kesterite-type SnZnCu2S4
functional: rev-vdW-DF2
computed least direct gap: 0.06 eV

rhombohedral CrBr3
functional: SCAN
volume: 27.7 Å³/atom
expt.: volume = 25.74 Å³/atom (diffraction)

InCsCl3 in I4/m, No. 87
functional: r²SCAN0
formation energy: -1.76 eV/atom

BaV2O6·H2O in P2_12_12_1, No. 19
functional: r²SCAN+rVV10
cohesive energy: 5.49 eV per atom

Ba(IO3)2·H2O in C2/c, No. 15
functional: vdW-DF3-opt2
computed band gap: 3.54 eV

O3-VLiO2
functional: HSEsol
formation energy: -2.63 eV/atom

pyrochlore-type Zr2La2O7
functional: PBEsol, at 300 K with vibrations, on the crystal relaxed again in that
volume: 14.2 Å³/atom
expt.: volume = 14.35 Å³/atom (diffraction)

anatase TiO2 in I4_1/amd, No. 141
functional: revPBE
remark: without LO-TO splitting
highest zone-center phonon: 585 cm-1
expt.: highest zone-centre phonon = 639 cm⁻¹ (anatase, powder, Raman)

ulexite (NaCaB5O6(OH)6·5H2O)
functional: MS2
lattice constant a: 6.667 Å
lattice constant b: 8.812 Å
lattice constant c: 12.853 Å
cell angle α: 105.32 degrees
cell angle β: 90.40 degrees
cell angle γ: 109.30 degrees

Mo3Sb7 in Im-3m, No. 229
functional: LDA
longitudinal speed of sound: 4.85 km/s
transverse speed of sound: 2.61 km/s
Debye temperature: 313 K
expt.: Debye temperature = 283 K (polycrystal, calorimetric, relaxation calorimetry)

CuDy2BaO5 in Pnma, No. 62
functional: HSE06
formation energy: -2.84 eV/atom

9R-RuBaO3
functional: HSE06
volume: 13.9 Å³/atom
expt.: volume = 13.78 Å³/atom (diffraction)